Mn₂Co₃Al [Cmmm], uniaxial ε_[001] = +1%, ε_⊥ = 0; PET-OMat-S (machine-learned potential); strain energy 0.986 meV atom⁻¹; σ (uniaxial, tension positive) 2.730 GPa
TiRu₄In [F4̄3m]; PET-OMat-S (machine-learned potential); bulk modulus B 209 GPa
GeCl₃ [R3̄]; evGW0@r2SCAN; calculated energy band gap 7.11 eV
BaCdSb₂ [P4/nmm]; optB88-vdW; volume 33.6 A^3/atom
KLiCdSe₂ [C2/m]; HSE06 hybrid DFT; volume 28.3 A^3/atom
Mg₂MnCdSeTe₃ [Pm], lattice parameters set to Mg₂CdHgSeTe₃ values; rSCAN; net spin moment 0.62 Bohr magnetons per atom
In2Te3 [I41md]; HSE06 hybrid DFT; calculated energy band gap 1.94 eV [lab value: In2Te3 (F-43m): band gap 1.2 eV]
InGa₂Se₄ [P4̄2m], under biaxial strain of +2.4% in the (100) plane; BEEF-vdW; volume 29.6 A^3/atom
Cu2ZnGeSe4 [I-4]; WC (remark: doubtful: the gap is so narrow that the bands may be crossed or inverted); calculated energy band gap 0.10 eV [lab value: band gap 1.38 eV (powder, diffuse reflectance)]
MgHg₂STe₂ [P3m1]; HSE06 hybrid DFT (remark: doubtful: it includes the strain energy of another functional's geometry); E_f -0.57 eV per atom
Mg₄ZnCdS₆ [C2]; DFT (PBEsol); volume 17.6 A^3/atom
BiInF₆ [R3̄]; revPBE0; calculated energy band gap 6.60 eV
Cu₂HgSiO₄ [Pmn2₁], uniaxial [010] strain of -1.5%; optB88-vdW; strain energy 0.482 meV atom⁻¹; σ (uniaxial, tension positive) -0.778 GPa
C₄Cl₆ [C2/m]; HSE06+D3; a 8.793 angstrom; length of lattice vector c 5.916 angstrom; mass density 1.572 g/cm³; mean nearest-neighbor separation 1.590 angstrom; angle β between the conventional lattice vectors a and c 108.5 °; smallest first-neighbour distance of chlorine 1.766 angstrom
MoSi₃C₄ [Fmm2], Amm2 site ordering; vdW-DF2 (remark: doubtful: it includes the strain energy of another functional's geometry); E_f 0.18 eV per atom
Ir₂PtGa₃ [P4/mmm]; DFT (PBEsol); mass density 15.41 g/cm³; mean nearest-neighbor separation 2.635 angstrom; a 3.113 angstrom; length of lattice vector c 8.770 angstrom; average distance from the Ir site to its 8 nearest neighbors 2.637 angstrom